First-principles data

compound & symmetry & method & remark & result & observed \\
\hline
LiOsF₆ & R3̄, no. 148 & hybrid DFT (HSE06) & - & electronic dielectric constant 2.33; optical index n 1.53; birefringence Δn 0.003; reflectance R (hν < E_g) 0.043; electronic contribution to the polarizability 7.33 Å³ per formula unit & - \\
Na₄SrSi₃O₉ & R32, no. 155 & DFT (r2SCAN) & has imaginary modes & electronic dielectric constant 2.51; optical index n 1.59; birefringence Δn 0.007; reflectance R (hν < E_g) 0.051; electronic contribution to the polarizability 17.6 Å³ per formula unit; highest polar LO phonon frequency 1137 1/cm & - \\
K3BS3 & P21/c & r²SCAN and r²SCAN+rVV10 & - & electronic dielectric constant 3.27; ε_ionic 4.15; optical index n 1.81; birefringence Δn 0.095; reflectance R (hν < E_g) 0.083; electronic contribution to the polarizability 18.2 Å³ per formula unit & - \\
α-cristobalite SiO2 & P41212 & DFT (r2SCAN) & - & electronic dielectric constant 2.20; ε_ionic 1.72; optical index n 1.48; birefringence Δn 0.004; reflectance R (hν < E_g) 0.038; electronic contribution to the polarizability 2.93 Å³ per formula unit & electronic permittivity = 2.2 (along c), refractive index = 1.48 (cristobalite, average index), size of the birefringence = 0.003 (α-cristobalite, at 589 nm, approximate value) \\
BaSr2MnS4 & Cmcm & hybrid DFT (HSE06) & - & electronic dielectric constant 4.51; optical index n 2.12; birefringence Δn 0.028; reflectance R (hν < E_g) 0.130; electronic contribution to the polarizability 27.5 Å³ per formula unit & - \\
In₂TiF₆ & P3̄m1, no. 164 & hybrid DFT (HSE06) & - & electronic dielectric constant 3.49; optical index n 1.87; birefringence Δn 0.091; reflectance R (hν < E_g) 0.092; electronic contribution to the polarizability 15.7 Å³ per formula unit & - \\
CaCuO₂ & Cmmm, no. 65 & PBEsol+U & - & electronic dielectric constant 7.28; ε_ionic 10.3; optical index n 2.70; birefringence Δn 0.953; reflectance R (hν < E_g) 0.211; electronic contribution to the polarizability 7.53 Å³ per formula unit & - \\
Ba₂CaReO₆ & P1̄, no. 2 & PBEsol+U & - & electronic dielectric constant 11.4; ε_ionic 18.0; optical index n 3.38; birefringence Δn 0.613; reflectance R (hν < E_g) 0.295; electronic contribution to the polarizability 26.7 Å³ per formula unit & - \\
YAuO₂ & R3̄m, no. 166 & DFT (r2SCAN) & - & electronic dielectric constant 5.12; ε_ionic 6.03; optical index n 2.26; birefringence Δn 0.108; reflectance R (hν < E_g) 0.150; electronic contribution to the polarizability 9.12 Å³ per formula unit & - \\
β-HgB₄O₇ & - & DFT (r2SCAN) & - & electronic dielectric constant 3.98; ε_ionic 9.15; optical index n 1.99; birefringence Δn 0.023; reflectance R (hν < E_g) 0.110; electronic contribution to the polarizability 11.7 Å³ per formula unit & - \\
MgCr₂O₄ & Cmcm, no. 63 & r²SCAN+U and HSE06 & - & electronic dielectric constant 4.60; ε_ionic 11.3; optical index n 2.15; birefringence Δn 0.056; reflectance R (hν < E_g) 0.133; electronic contribution to the polarizability 8.54 Å³ per formula unit & MgCr2O4 (picrochromite, cubic, Fd-3m): refractive index = 2 (at 589 nm) \\
ScRhF₆ & R3̄, no. 148 & hybrid DFT (HSE06) & - & electronic dielectric constant 2.58; optical index n 1.61; birefringence Δn 0.033; reflectance R (hν < E_g) 0.054; electronic contribution to the polarizability 8.71 Å³ per formula unit & - \\
Ag₂CdSnS₄ & Pc, no. 7 & r²SCAN and r²SCAN+rVV10 & - & electronic dielectric constant 6.60; ε_ionic 2.70; optical index n 2.57; birefringence Δn 0.041; reflectance R (hν < E_g) 0.193; electronic contribution to the polarizability 30.1 Å³ per formula unit & - \\
antiperovskite Ca3SnO & Pm-3m & hybrid DFT (HSE06) & - & electronic dielectric constant 14.1; optical index n 3.76; birefringence Δn 0.000; reflectance R (hν < E_g) 0.336; electronic contribution to the polarizability 21.7 Å³ per formula unit & - \\
Rb₂PtH₆ & Fm3̄m, no. 225 & hybrid DFT (HSE06) & - & electronic dielectric constant 2.59; optical index n 1.61; birefringence Δn 0.000; reflectance R (hν < E_g) 0.054; electronic contribution to the polarizability 12.7 Å³ per formula unit & - \\
Yb₄OCl₆ & P6₃mc, no. 186 & hybrid DFT (HSE06) & - & electronic dielectric constant 3.46; optical index n 1.86; birefringence Δn 0.023; reflectance R (hν < E_g) 0.090; electronic contribution to the polarizability 26.0 Å³ per formula unit & - \\
Ru₂SeS₃ & P2₁, no. 4 & DFT (r2SCAN) & - & electronic dielectric constant 15.0; ε_ionic 3.49; optical index n 3.87; birefringence Δn 0.048; reflectance R (hν < E_g) 0.347; electronic contribution to the polarizability 18.4 Å³ per formula unit & - \\
BaTeF₆ & Fdd2, no. 43 & hybrid DFT (HSE06) & - & electronic dielectric constant 2.38; optical index n 1.54; birefringence Δn 0.023; reflectance R (hν < E_g) 0.045; electronic contribution to the polarizability 9.69 Å³ per formula unit & - \\
PdS2O7 & P21/c & hybrid DFT (HSE06) & - & electronic dielectric constant 2.91; optical index n 1.71; birefringence Δn 0.018; reflectance R (hν < E_g) 0.068; electronic contribution to the polarizability 12.3 Å³ per formula unit & - \\
CoAl₂O₄ spinel & - & hybrid DFT (HSE06) & - & electronic dielectric constant 3.30; optical index n 1.82; birefringence Δn 0.000; reflectance R (hν < E_g) 0.084; electronic contribution to the polarizability 6.90 Å³ per formula unit & refractive index = 1.74 (spinel, at 589 nm) \\
Ba₂Cu₅F₁₄ & C2/c, no. 15 & hybrid DFT (HSE06) & - & electronic dielectric constant 2.44; optical index n 1.56; birefringence Δn 0.037; reflectance R (hν < E_g) 0.048; electronic contribution to the polarizability 21.5 Å³ per formula unit & - \\
β-Li2SO4 & P21/c & hybrid DFT (HSE06) & - & electronic dielectric constant 2.16; optical index n 1.47; birefringence Δn 0.008; reflectance R (hν < E_g) 0.036; electronic contribution to the polarizability 5.42 Å³ per formula unit & refractive index = 1.465 (at 589 nm, sodium D line), size of the birefringence = 0.01 (at 589 nm) \\
Cs₂NaBiCl₆ & Fm3̄m, no. 225 & r²SCAN and r²SCAN+rVV10 & has imaginary modes & electronic dielectric constant 2.97; ε_ionic 5.78; optical index n 1.72; birefringence Δn 0.000; reflectance R (hν < E_g) 0.070; electronic contribution to the polarizability 29.5 Å³ per formula unit & - \\
CsVO₂(SeO₃) & P2₁, no. 4 & DFT (r2SCAN) & - & electronic dielectric constant 3.11; ε_ionic 4.79; optical index n 1.76; birefringence Δn 0.061; reflectance R (hν < E_g) 0.076; electronic contribution to the polarizability 14.6 Å³ per formula unit & - \\
La₂SnO₂S₃ & Pnma, no. 62 & hybrid DFT (HSE06) & - & electronic dielectric constant 5.43; optical index n 2.33; birefringence Δn 0.117; reflectance R (hν < E_g) 0.160; electronic contribution to the polarizability 23.7 Å³ per formula unit & - \\
BaBiGaO₄ & P2₁/m, no. 11 & hybrid DFT (HSE06) & - & electronic dielectric constant 3.51; optical index n 1.87; birefringence Δn 0.022; reflectance R (hν < E_g) 0.093; electronic contribution to the polarizability 13.8 Å³ per formula unit & - \\
Mo₈O₂₃ & P2/c, no. 13 & r²SCAN+U and PBEsol+U & - & electronic dielectric constant 8.83; ε_ionic 12.1; optical index n 2.97; birefringence Δn 1.655; reflectance R (hν < E_g) 0.246; electronic contribution to the polarizability 76.8 Å³ per formula unit & - \\
Sr3NiNb2O9 & P-3m1 & hybrid DFT (HSE06) & - & electronic dielectric constant 4.37; optical index n 2.09; birefringence Δn 0.022; reflectance R (hν < E_g) 0.124; electronic contribution to the polarizability 24.2 Å³ per formula unit & - \\
Pb₅Zr₂Ti₃O₁₅ & Pmm2, no. 25 & hybrid DFT (HSE06) & - & electronic dielectric constant 5.42; optical index n 2.33; birefringence Δn 0.050; reflectance R (hν < E_g) 0.159; electronic contribution to the polarizability 48.8 Å³ per formula unit & PbZr0.4Ti0.6O3 (alloy, P4mm): refractive index = 2.5 (film, at 800 nm, ellipsometry) \\
Ag₂AlCr₂S₆ & C2/m, no. 12 & hybrid DFT (HSE06) & - & electronic dielectric constant 7.93; optical index n 2.82; birefringence Δn 0.556; reflectance R (hν < E_g) 0.226; electronic contribution to the polarizability 37.3 Å³ per formula unit & - \\
NaTi2(AsO4)3 & R-3c & DFT (r2SCAN) & has imaginary modes & electronic dielectric constant 3.66; ε_ionic 11.9; optical index n 1.91; birefringence Δn 0.038; reflectance R (hν < E_g) 0.098; electronic contribution to the polarizability 28.3 Å³ per formula unit & - \\
ScAl₇N₈ & Cm, no. 8 & DFT (r2SCAN) & - & electronic dielectric constant 4.52; ε_ionic 4.43; optical index n 2.13; birefringence Δn 0.040; reflectance R (hν < E_g) 0.130; electronic contribution to the polarizability 22.4 Å³ per formula unit & - \\